Calculated properties

## beta-niobium subnitride
DFT (PBEsol) results
mass per unit volume: 8.428 g/cm³
average nearest-neighbor distance: 2.142 Å
cell length a: 5.255 Å
c lattice constant: 4.938 Å
average distance from the Nb site to its 3 nearest neighbors: 2.144 Å
observed: a = 5.267, c = 4.987 Å; Nb2N (hexagonal, P63/mmc): density = 8.3 g/cm³

## SnPbSeTe (space group P4/nmm)
rev-vdW-DF2 results
mass per unit volume: 7.174 g/cm³
average nearest-neighbor distance: 3.051 Å
cell length a: 4.436 Å
c lattice constant: 12.53 Å
average distance from the Pb site to its 3 nearest neighbors: 3.127 Å

## MgZn4CoO6 (space group P3m1)
DFT (PBE) results
remark: not the ground state
mass per unit volume: 4.981 g/cm³
average nearest-neighbor distance: 1.993 Å
cell length a: 3.275 Å
c lattice constant: 15.81 Å
average distance from the Co site to its 4 nearest neighbors: 1.991 Å

## Ga2AlNP2 (space group P3m1)
DFT (PBEsol) results
mass per unit volume: 3.896 g/cm³
average nearest-neighbor distance: 2.157 Å
cell length a: 3.639 Å
c lattice constant: 9.010 Å
average distance from the Ga site to the atoms in its nearest-neighbour shell: 2.159 Å

## NaFe4BiO8 (space group R3m)
DFT (PBE) results
remark: not the ground state
mass per unit volume: 5.854 g/cm³
average nearest-neighbor distance: 1.987 Å
cell length a: 5.962 Å
c lattice constant: 16.12 Å
average distance from the Fe site to the atoms in its nearest-neighbour shell: 2.021 Å

## YSc2GaN4 (space group I4/mmm)
DFT (PBEsol) results
mass per unit volume: 5.404 g/cm³
average nearest-neighbor distance: 2.175 Å
cell length a: 4.603 Å
c lattice constant: 8.833 Å
average distance from the Ga site to its 6 nearest neighbors: 2.231 Å

## rock-salt germanium(II) sulfide
DFT (PBE) results
mass per unit volume: 4.335 g/cm³
average nearest-neighbor distance: 2.717 Å
cell length a: 5.434 Å
average distance from the S site to its 6 nearest neighbors: 2.717 Å
observed: GeS (amorphous): density = 3.31 g/cm³ (red-brown form, specific gravity)

## Al2PN (space group R3m)
DFT (PBE) results
mass per unit volume: 2.687 g/cm³
average nearest-neighbor distance: 2.040 Å
cell length a: 3.480 Å
c lattice constant: 17.48 Å
average distance from the N site to its 4 nearest neighbors: 2.035 Å

## TiC2 (titanium dicarbide) (space group P6/mmm)
DFT (PBE) results
mass per unit volume: 5.000 g/cm³
average nearest-neighbor distance: 1.852 Å
cell length a: 2.671 Å
c lattice constant: 3.865 Å
average distance from the C site to its 3 nearest neighbors: 1.542 Å

## Ni2ZrGeN4 (space group Cm)
DFT (PBEsol) results
mass per unit volume: 4.636 g/cm³
average nearest-neighbor distance: 1.857 Å
cell length a: 10.03 Å
b-axis length: 5.128 Å
c lattice constant: 5.580 Å
∠(a, c) of the conventional cell: 122.7 °

## Mg4Zn3O7 (space group R-3m), R-3m atomic arrangement with 14% mixed pairs
DFT (PBE) results
mass per unit volume: 4.880 g/cm³
average nearest-neighbor distance: 2.138 Å
cell length a: 3.031 Å
c lattice constant: 52.02 Å

## PbHgSe2 (space group P-4m2)
DFT (PBEsol) results
mass per unit volume: 6.978 g/cm³
average nearest-neighbor distance: 2.740 Å
cell length a: 4.534 Å
c lattice constant: 6.548 Å
average distance from the Pb site to its 4 nearest neighbors: 2.926 Å